Simulation summary

- Mg₂GaSi (Amm2), -0.75% uniaxial strain along [100]: HSE06 theoretical energy band gap 0.0 eV
- Mg₂CuIn (Cmmm): HSE06 theoretical energy band gap 0.0 eV
- coesite (SiO₂) (C2/c), +2.4% biaxial strain in the (100) plane, other dimensions held: HSE06 theoretical energy band gap 7.4 eV; vs measured: unstrained SiO2 (hexagonal, P3121): band gap = 8.9 eV (direct)
- MgZn3O4 (Pmmm): SCAN0 theoretical energy band gap 4.2 eV; vs measured: MgZn3O4 (alloy, P63mc): band gap = 3.83 eV (film, optical absorption)
- RhCu₂Al₃ (P4/mmm): HSE06 theoretical energy band gap 0.0 eV
- InAl₂NAs₂ (I4̄m2): TPSSh theoretical energy band gap 0.2 eV
- MgCrF₆ (R3̄): LDA theoretical energy band gap 0.0 eV
- Co₂N (Pnnm): HISS (remark: doubtful: it relaxed to a cell whose proportions differ from the given one's by over 8%) theoretical energy band gap 0.0 eV